Q: What does r²SCAN give for β-scandium?
A: The K$_0$ is 57 GPa.
Measurements on Sc (P63/mmc) find a bulk modulus of 56.7 GPa (298 K).

Task: estimate the LDA result for tetragonal molybdenum(IV) oxide.
Answer: electronic DOS in a window of about ±0.2 eV centered on the Fermi energy 0.820 states/eV per atom, spin polarization near the Fermi level 29.61 % and maximum local spin moment 1.274 Bohr magnetons

Task: estimate the r²SCAN result for CV$_2$ (space group P-3m1).
Answer: average volume per atom 10.8 Å3/atom
In the lab, CV2 (Pbcn) shows a volume of 10.99 Å³/atom (diffraction).

Q: What does PET-MAD-S 1.6+D3(BJ) (machine-learned potential) give for defect chalcopyrite CdAl2S4 (space group I-4)?
A: The average volume per atom is 22.2 Å3/atom.
When it is measured, the volume is 22.82 Å³/atom (diffraction).

Task: estimate the GGA-PBEsol result for CuPd$_3$Sn$_4$ (space group P-3m1).
Answer: average volume per atom 19.3 Å3/atom

Task: estimate the SevenNet-0 (machine-learned potential) result for LaZrC4 (space group C2/m) (remark: doubtful: it relaxed to a cell whose proportions differ from the given one's by over 8%; without LO-TO splitting).
Answer: maximum zone-center phonon frequency (no LO-TO splitting) 1587 1/cm

Q: What does rSCAN give for TiTaNbN3 (space group C2/m) (remark: doubtful: it includes the strain energy of another functional's geometry)?
A: The formation enthalpy is -1.38 eV per atom.

Task: estimate the r2SCAN+SOC result for AgAuSn$_3$ (space group C2) (uniaxially strained by +4.5% along [100]).
Answer: electronic DOS in a window of about ±0.2 eV centered on the Fermi energy 0.383 states/eV per atom

Q: What does r²SCAN give for Sc3La (space group Fm-3m)?
A: The formation enthalpy is 0.07 eV per atom.

Task: estimate the LDA result for a two-dimensional (2D) nanosheet of Se$_4$SnTa.
Answer: work function 5.51 eV

Task: estimate the GGA-PBE result for B$_5$Fe$_3$Os$_9$ (space group Amm2).
Answer: a-axis lattice constant 2.840 Å, b 15.58 Å and unit-cell edge length c 8.984 Å

Task: estimate the GGA-PBEsol result for SnZr$_3$ (space group Fm-3m) (under uniaxial strain of +4.5% in the [111] direction, other dimensions fixed).
Answer: lowest zone-center optical phonon frequency (negative if imaginary) 101.3 1/cm

Q: What does CHGNet 0.3.0 (machine-learned potential) give for diamond-cubic Ge (space group Fd-3m)?
A: The K$_0$ is 54 GPa.
In experiments on it, the bulk modulus is 77 GPa (298 K).

Task: estimate the PET-OMAD-S (machine-learned potential) result for Nb₂MoCN₂ (space group P3m1).
Answer: modulus of rigidity (Hill average) 63.03 GPa, VRH-averaged elastic modulus E 175.8 GPa, c$_{11}$ 414.0 GPa, c$_{12}$ 192.6 GPa, c$_{13}$ 229.9 GPa and c$_{33}$ 359.3 GPa

Q: What does r²SCAN give for cobalt metal (space group Fm-3m)?
A: The average volume per atom is 10.9 Å3/atom.
Experimentally, Co (Fm-3m) has a volume of 11.13 Å³/atom (291 K, diffraction).

Task: estimate the LDA result for Co2Al5 (space group C2/m) (+0.8% biaxial strain in the (100) plane).
Answer: average volume per atom 13.3 Å3/atom
In experiments on unstrained Co2Al5 (P63/mmc), the volume is 13.67 Å³/atom (diffraction).

Q: What does GGA-PBEsol give for BBe$_2$F$_2$O$_3$Rb (space group R32)?
A: The lowest zone-center optical phonon frequency (negative if imaginary) is 72.92 1/cm, the mean clamped-ion dielectric constant is 2.250, the orientationally averaged refractive index in the long-wavelength limit is 1.500 and the birefringence Δn (n$_e$ − n$_o$) is -0.081.
In the lab, it shows a size of the birefringence of 0.0751 (single crystal, at 546 nm).

Task: estimate the GGA-PBE result for GeSi$_6$ (space group R3m).
Answer: hole effective mass (harmonic mean over directions) 0.215 m_e

Task: estimate the r²SCAN result for ordered MoSe$_{0.25}$Te$_{1.75}$ (space group P3m1) (remark: doubtful: it includes the strain energy of another functional's geometry).
Answer: formation enthalpy -0.36 eV per atom

Q: What does HSE give for a two-dimensional (2D) nanosheet of titanium(IV) oxide?
A: The calculated electronic band gap is 4.45 eV.

Q: What does GGA-PBE give for FeSi-type ruthenium monosilicide (space group P2$_1$3) (under uniaxial strain of +3% in the [111] direction, other dimensions fixed)?
A: The calculated min. direct gap is 0.279 eV.
As measured, unstrained RuSi (P213) has a band gap of 0.26 eV (electrical transport).

Q: What does GGA-PBE give for rutile zinc(II) fluoride (space group P4$_2$/mnm)?
A: The calculated electronic band gap is 3.51 eV.
Measurements on it find a band gap of 7.0 eV.

Task: estimate the LDA result for Al$_9$Nb$_2$TaTi$_4$ (space group Pmmm) (+2% isotropic strain within the (010) plane).
Answer: average volume per atom 16.0 Å3/atom

Q: What does BLYP give for LaO$_4$RbTi (space group I4mm)?
A: The formation enthalpy is -3.11 eV per atom.

Task: estimate the LDA result for calcia (space group Fm-3m) (same cell size and shape as SrO).
Answer: calculated min. direct gap 3.021 eV
Experiment gives unstrained CaO (NaCl type, Fm-3m) a smallest direct gap of 6.88 eV (single crystal, 2 K, direct gap at X point).

Q: What does GGA-PBEsol give for tetragonal tungstic oxide (space group P4/nmm)?
A: The theoretical density is 6.903 g/cc, the average nearest-neighbor distance ⟨d$_{NN}$⟩ is 1.834 Å, the a-axis lattice constant is 5.332 Å, the unit-cell edge length c is 3.923 Å and the shortest interatomic distance involving W is 1.767 Å.
In the lab, it shows a = 5.25, c = 3.915 Å (α (tetragonal), phase stable 720 to 900 C). In the lab, WO3 (P21/c) shows a density of 7.3 g/cm³.

Task: estimate the PET-OMat-S (machine-learned potential) result for barium yttrium niobate (space group Fm-3m).
Answer: isotropic aggregate V$_P$ 6.325 km/s, shear sound speed (polycrystalline) 3.612 km/s and Debye temperature from elastic constants 478.2 K

Q: What does LDA give for InGaO3 (space group R-3)?
A: The average volume per atom is 11.0 Å3/atom.
When InGaO3 (P63/mmc) is measured, the volume is 11.42 Å³/atom (diffraction).

Task: estimate the GGA-PBEsol result for a two-dimensional (2D) nanosheet of ordered W$_{0.5}$Mo$_{0.5}$Se$_2$ (biaxial strain ε$_∥$ = +3%).
Answer: average electron effective mass 0.37 m_e

Q: What does GGA-PBE give for chlorargyrite (silver monochloride)?
A: The average electron effective mass is 0.27 m_e.
Measurements on it find an electron mass of 0.431 m_e (polaron mass, low temperature, cyclotron resonance).

Q: What does GGA-PBEsol give for calcite-type gallium orthoborate (uniaxially strained by -0.5% along [1-100])?
A: The mean lateral strain ε$_{lat}$ is 0.150 %.

Task: estimate the r²SCAN result for Co3Fe (space group Pm-3m).
Answer: electronic DOS in a window of about ±0.2 eV centered on the Fermi energy 0.583 states/eV per atom, average v$_F$ 4.978 10⁵ m/s, spin polarization near the Fermi level -58.49 % and maximum local spin moment 2.870 Bohr magnetons